compound  space group  case  theory  remark  result  lab value
orthorhombic MgCd2Hg2Te5  #44  -  r²SCAN  -  m_h* (harmonic average over directions) 0.168 m_e  -
rhombohedral MgLa2TiO6  #148  -  GGA-PBEsol  -  m_h* (harmonic average over directions) 1.061 m_e  -
LiRhSe2  P-3m1  -  r²SCAN  -  m_h* (harmonic average over directions) 0.862 m_e  -
trigonal LaLuO3  #156  -0.75% uniaxial strain along [11-20]  GGA-PBEsol  doubtful  m_h* (harmonic average over directions) 1.148 m_e  -
orthorhombic Ba4AsI5  #71  -  r²SCAN  doubtful  m_h* (harmonic average over directions) 2.884 m_e  -
trigonal Cd2Zn4S5Te  #143  -1.5% biaxial strain in the (0001) plane  r²SCAN  -  m_h* (harmonic average over directions) 0.416 m_e; strain energy 4.462 meV per atom; mean in-plane stress σ_∥ (positive = tensile) -1.996 GPa  -
beta-Li3TaO4  -  at 10 GPa  r²SCAN  doubtful  m_h* (harmonic average over directions) 1.782 m_e  -
orthorhombic YSc2InN4  #47  -  r²SCAN  doubtful  m_h* (harmonic average over directions) 0.592 m_e  -
trigonal Na2ThSb2  #164  +2.25% shear strain between [1-100] and [11-20]  HSE  -  m_h* (harmonic average over directions) 0.332 m_e; strain energy 1.216 meV per atom; tangential stress 0.549 GPa  -
ScSbSe3  P21/m  -0.8% biaxial strain in the (001) plane  r²SCAN+D3(BJ)  -  m_h* (harmonic average over directions) 0.595 m_e; strain energy 1.016 meV per atom; mean in-plane stress σ_∥ (positive = tensile) -0.784 GPa  -
Al2Si2O7  P21/m  -  mBJ  -  m_h* (harmonic average over directions) 2.422 m_e  -
rhombohedral YSc2In2N5  #160  +1% uniaxial strain along [0001]  GGA-PBEsol  -  m_h* (harmonic average over directions) 0.412 m_e; strain energy 1.167 meV per atom; applied uniaxial stress (σ > 0 for tension) 3.220 GPa  -
tetragonal YVSe4  #88  -  revTPSS  -  m_h* (harmonic average over directions) 1.154 m_e  -
monoclinic Bi2Ga2Te3S3  #6  -  r²SCAN+D3(BJ)  doubtful: the gap is so narrow that the bands may be inverted  m_h* (harmonic average over directions) 0.429 m_e  -
triclinic C10H18Br2N4S2Sn  #2  +2.4% uniaxial strain along [010]  vdW-DF2  doubtful: the cells may differ in a second way, such as a distortion that only some of them made, so their differences needn't come from the stated change  m_h* (harmonic average over directions) 4.478 m_e  -
trigonal ZrGeSi2O8  #143  -  GGA-PBEsol  doubtful  m_h* (harmonic average over directions) 2.542 m_e  -
monoclinic C8H10  #14  at 3 GPa  r²SCAN+D3(BJ)  doubtful  m_h* (harmonic average over directions) 3.474 m_e  -
cubic Ni2SiO4  #227  at 10 GPa  HSE  -  m_h* (harmonic average over directions) 1.142 m_e; largest atomic spin magnetic moment 1.702 Bohr magnetons  Ni2SiO4 (Pnma) at ambient pressure: ordered moment = 2.03 μB (for Ni, 2 K, neutron powder diffraction)
monoclinic Pb6SSeTe4  #8  -  WC  doubtful  m_h* (harmonic average over directions) 0.215 m_e  -
3R-MoSe2  R3m  +2% uniaxial strain along [0001]  LDA  -  m_h* (harmonic average over directions) 1.092 m_e  MoSe2 (phase not stated): hole mass = 0.67 m_e (monolayer, spin-resolved, lighter of two spin-split valence bands)
orthorhombic C3Se2  #64  -  rev-vdW-DF2  -  m_h* (harmonic average over directions) 0.535 m_e  -
CaIrO3-type MgSiO3  -  +2.4% uniaxial strain along [100]  r²SCAN  doubtful  m_h* (harmonic average over directions) 1.567 m_e  -
orthorhombic YAuOS  #67  +2% biaxial strain in the (001) plane  GGA-PBEsol  doubtful  m_h* (harmonic average over directions) 0.347 m_e  -
YHCl2  P63/mmc  -  GLLB-SC  -  m_h* (harmonic average over directions) 3.088 m_e  -
monoclinic In4GaP3As2  #8  -  GGA-PBEsol  doubtful: the gap is so narrow that the bands may be inverted  m_h* (harmonic average over directions) 0.060 m_e  -
orthorhombic Cs4Cu2PBi  #38  -  r²SCAN  -  m_h* (harmonic average over directions) 1.310 m_e; median optical excitation energy 3.452 eV  -
orthorhombic C4H16Cl6N2Pt  #71  at 8 GPa  rVV10  doubtful  m_h* (harmonic average over directions) 3.281 m_e  -
orthorhombic Au3BrI2  #44  -  TASK  -  m_h* (harmonic average over directions) 0.535 m_e  -
monoclinic Sr2Zr3O8  #12  at 4 GPa  LDA  -  m_h* (harmonic average over directions) 2.019 m_e  -
trigonal Al5InP2As4  #156  -  GGA-PBEsol  -  m_h* (harmonic average over directions) 0.268 m_e; median optical excitation energy 4.239 eV  -
monoclinic Bi2YS4I  #12  -  HLE17  doubtful  m_h* (harmonic average over directions) 0.865 m_e  -
trigonal SnPt2S3Se3  #156  -1.6% biaxial strain in the (0001) plane  EV93  -  m_h* (harmonic average over directions) 0.592 m_e  -